{"compound": "Nb2AsP", "space_group": "Cm", "system": "+2% uniaxial strain along [001]", "method": "PET-OMat-S (machine-learned potential)", "volume [Å³ per atom]": 17.1}
{"compound": "LiPbFeF6", "space_group": "P-31c", "method": "PBE+U", "volume [Å³ per atom]": 14.4}
{"compound": "IrCo3", "space_group": "R-3m", "method": "PBE", "volume [Å³ per atom]": 12.1}
{"compound": "La2FeAlO6", "space_group": "P4/mmm", "system": "at 6 GPa", "method": "MACE-MPA-0 (machine-learned potential)", "volume [Å³ per atom]": 11.3}
{"compound": "FeCo4Ni", "space_group": "P3m1", "system": "+0.5% biaxial strain in the (0001) plane", "method": "optB88-vdW", "volume [Å³ per atom]": 10.9}
{"compound": "L12 TaRh3", "measured": "volume = 14.38 Å³/atom (diffraction)", "method": "r²SCAN", "volume [Å³ per atom]": 14.5}
{"compound": "gallium antimonide (GaSb)", "method": "WC", "volume [Å³ per atom]": 28.5}
{"compound": "YSc2AlN4", "space_group": "I4/mmm", "method": "PBEsol", "volume [Å³ per atom]": 11.4}